AlAs2Ga2Sb(010) surface (space group Cm), 8.4 Å thick film / PBE / calculated smallest direct gap: 1.118 eV
Mo2O9W (space group Cmmm) / PET-OMAD-S (machine-learned potential) / bulk modulus: 169 GPa
CuTe (copper monotelluride) (space group Fm-3m) / PBEsol / volume: 19.6 Å³/atom; vs experiment: CuTe (Pmmn): volume = 22.45 Å³/atom (diffraction)
AlAs (aluminum arsenide), (10-10)-oriented slab, ~14 Å thick / PBE / electron affinity: 3.70 eV
PtS3SeTa (space group P3m1), nitrogen dopant on a sulfur site (N(S)) (site 2 of 3), 1 of 12 replaced / rev-vdW-DF2 / density of states within about 0.4 eV of the Fermi level: 0.361 states/eV per atom
CdNa(010) surface (space group Pmmn), 7.8 Å thick film / PBEsol / mean distance to the nearest neighbour: 3.086 Å / distance between the film's outermost nuclei: 5.943 Å / shortest distance between two atoms: 3.035 Å
LiAuI4 (space group P21/c), sheet, 1 layer / HSE06@PBE / electron affinity: 5.13 eV
K (potassium) (space group Im-3m), (001) facet, 13.0 Å thick film / r2SCAN (remark: doubtful: it includes the strain energy of another functional's geometry) / surface energy: 0.12 J/m2; vs experiment: K (Im-3m): mean surface energy = 0.12 J/m²